We ran HSE06@PBE on tellurium trioxide (TeO3) (space group C2/m, No. 12) and found that its computed energy band gap is 3.63 eV. In experiments on TeO3 (VF3-type rhombohedral (phase I, beta-TeO3), R-3c), the band gap is 3.25 eV (powder).

When the (10-10) AgAu surface (space group R-3m, No. 166) (5.9-Å-thick slab) is calculated with PBEsol (remark: doubtful: it includes the strain energy of another functional's geometry), the surface formation energy is 1.46 J m-2.

We ran r2SCAN on Ti3HfN4 (space group R-3m, No. 166) and found that its a-axis length is 3.060 Å and its cell parameter along the c axis is 29.77 Å.

We ran LAK on a neutral Li interstitial (Li_i) in CdMg4S5 (space group Cm, No. 8) (30-atom supercell) (remark: doubtful: the moment doesn't fit the electron count, so bands are partly filled on this k-mesh) and found that its net μ_spin per cell is 0.556 μ_B and its largest single-site spin moment (m_max) is 0.037 μ_B.

When AgRb2Sb (space group Cmcm, No. 63) is calculated with HSE06, the computed maximum gap around the Fermi energy is 1.841 eV and the computed HOMO-LUMO energy gap ΔEHL is 1.841 eV.

We ran PET-OMat-S+D3(BJ) (machine-learned potential) on SnHf2S3Se3 (space group Cm, No. 8) and found that its formation enthalpy is -1.12 eV per atom.

When the (001) alpha-cristobalite silicon dioxide surface (10.3-Å-thick slab) is calculated with LDA, the electron affinity is 4.49 eV. As measured, SiO2 (amorphous) has an electron affinity of 0.9 eV (300 K, approximate).

When WGeSi (space group Fmm2, No. 42) is calculated with LDA, the D(E) averaged from about 0.2 eV below to about 0.2 eV above EF is 0.183 states/eV per atom.

We ran PBE on the (100) In2SeS surface (space group Pmn21, No. 31) (6.1-Å-thick slab) and found that its electron affinity is 4.59 eV.

We ran r²SCAN+rVV10 on a neutral Se-on-W antisite (Se_W) (site 1 of 3) in W2SSe3 (space group P-6m2, No. 187) (36-atom supercell) and found that its computed HOMO-LUMO energy gap ΔEHL is 0.000 eV.

When Nb2Ta3C5 (space group R-3m, No. 166) is calculated with PBEsol, the a-axis length is 3.141 Å and the cell parameter along the c axis is 38.54 Å.

We ran PBEsol on zinc-blende InSb (space group F-43m) and found that its volume is 34.7 A^3/atom. Experiment gives InSb (F-43m) a volume of 33.98 Å³/atom (diffraction).